First-principles data

## zinc-blende SiGe (F-43m)
AM05 results
volume per atom: 21.7 Å³/atom

## C2Ge3Si7 (Cm)
LDA results
volume per atom: 17.0 Å³/atom

## hexagonal silver oxide (P-3m1)
PET-OMAD-S (machine-learned potential) results
volume per atom: 13.7 Å³/atom
expt.: Ag2O (Pn-3m): volume 17.98 Å³/atom (diffraction)

## MnS (manganese sulfide) (R-3m)
SevenNet-0 (machine-learned potential) results
volume per atom: 16.8 Å³/atom
expt.: MnS (F-43m): volume 21.95 Å³/atom (diffraction)

## Cs2SrV4O12 (P4/mmm), at 3 GPa
MACE-MPA-0 (machine-learned potential) results
volume per atom: 18.6 Å³/atom
expt.: Cs2SrV4O12 (P4/mmm) at ambient pressure: volume 18.41 Å³/atom (diffraction)

## AlGaP2 (R3m), +4.5% equibiaxial strain in (0001)
PW91 results
volume per atom: 22.5 Å³/atom

## Si3C2Ge (P3m1), under 4 GPa
GGA-PBEsol results
volume per atom: 12.5 Å³/atom

## NbTa4N5 (Amm2)
GGA-PBEsol results
volume per atom: 10.6 Å³/atom

## Al2AsBi (P-4m2)
PBE+D3(BJ) results
volume per atom: 27.1 Å³/atom

## GaF3 (R-3c)
PET-MAD-S 1.6+D3(BJ) (machine-learned potential) results
volume per atom: 11.2 Å³/atom
expt.: volume 11.77 Å³/atom (293 K, diffraction)

## calcite-type aluminum orthoborate (R-3c)
GGA-PBEsol results
volume per atom: 7.9 Å³/atom
expt.: volume 7.91 Å³/atom (diffraction)

## Mo4Cr4CN7 (P3m1), +2.4% biaxial strain in the (0001) plane
GGA-PBE results
remark: doubtful
volume per atom: 9.5 Å³/atom

## Co2CaB2O6 (I4cm)
PBE+U results
volume per atom: 11.1 Å³/atom

## NbTaO2S2 (Cm), +2.4% equibiaxial strain in (100)
PBE+D3(BJ) results
volume per atom: 16.4 Å³/atom

## BiTaO4 (bismuth tantalate) (I41/amd), under uniaxial strain of -2% in the [001] direction
PET-OMAD-S+D3(BJ) (machine-learned potential) results
volume per atom: 15.2 Å³/atom
expt.: unstrained BiTaO4 (Pnna): volume 13.72 Å³/atom (diffraction)

## SiGe5Sb8 (Pm)
MACE-MPA-0 (machine-learned potential) results
volume per atom: 32.1 Å³/atom